Simulation summary

- PtPdNi2 (space group R3m): PBEsol cell volume per atom 13 Å^3/atom
- Ga5YN6 (space group Cm): PBEsol cell volume per atom 12 Å^3/atom
- chalcopyrite CuInS2 (space group I-42d): WC cell volume per atom 21 Å^3/atom; vs observed: volume = 21.22 Å³/atom (diffraction)
- AlBN2 (space group Cm), -0.8% biaxial strain parallel to (100): PBEsol cell volume per atom 9 Å^3/atom